1. K2H4CdCr2O10 (space group P-1): hybrid DFT (HSE06) theoretical widest gap near the Fermi level 4.311 eV, theoretical gap between filled and empty levels 4.311 eV
2. HfS3 (space group P21/m), Ni substituting for S (site 3 of 3), 16.7% Ni: TASK theoretical widest gap near the Fermi level 0.422 eV, theoretical gap between filled and empty levels 0.422 eV; vs observed: undoped HfS3 (ZrSe3 type, P21/m): optical gap = 2.8 eV (optical absorption)
3. InGa5AlSb7 (space group P1), middle pair: mBEEF theoretical widest gap near the Fermi level 0.290 eV, theoretical gap between filled and empty levels 0.290 eV
4. LiCaAlN2 (space group P21/c), In substituting for Ca, 1 in every 8 substituted: hybrid DFT (HSE06) theoretical widest gap near the Fermi level 1.879 eV, theoretical gap between filled and empty levels 0.690 eV, net spin moment of the cell 1 μB, largest spin moment on one atom 0.158 μB
5. Ruddlesden-Popper distrontium titanate (space group I4/mmm): rev-vdW-DF2 theoretical widest gap near the Fermi level 2.034 eV, theoretical gap between filled and empty levels 2.034 eV; vs observed: band gap = 3.52 eV (powder, 295 K, diffuse reflectance)
6. In3Ga3SSe5, Zn substituting for Ga (next to 1 In, 2 S and 1 Se) in a sheet, 1 in every 9 substituted: r2SCAN+rVV10 theoretical widest gap near the Fermi level 1.364 eV, theoretical gap between filled and empty levels 0.426 eV
7. CaB2S4 (space group Cc): DFT (r2SCAN) theoretical widest gap near the Fermi level 2.901 eV, theoretical gap between filled and empty levels 2.901 eV
8. CoFeNiO4 (space group Imma), neutral O monovacancy (next to 1 Co, 1 Fe and 2 Ni), periodic cell with 28 atoms: HISS theoretical widest gap near the Fermi level 2.180 eV, theoretical gap between filled and empty levels 2.180 eV, net spin moment of the cell 28 μB, largest spin moment on one atom 4.045 μB
9. Ti3GeO8 (space group P2), S substituting for O (site 4 of 4), 1 in every 32 substituted: hybrid DFT (HSE06) (remark: doubtful: the cell isn't fully relaxed) theoretical widest gap near the Fermi level 2.907 eV, theoretical gap between filled and empty levels 2.907 eV
10. Tl2SnF2Cl4 (space group C2/m), In substituting for Tl, 1 in every 8 substituted: hybrid DFT (HSE06) theoretical widest gap near the Fermi level 3.469 eV, theoretical gap between filled and empty levels 3.469 eV
11. SnSb2Te4 (space group R-3m), Y substituting for Sb, 1 in every 8 substituted: hybrid DFT (HSE06) theoretical widest gap near the Fermi level 0.875 eV, theoretical gap between filled and empty levels 0.875 eV
12. Na2H4NiSe2O10 (space group P-1): DFT (LDA) theoretical widest gap near the Fermi level 1.029 eV, theoretical gap between filled and empty levels 1.029 eV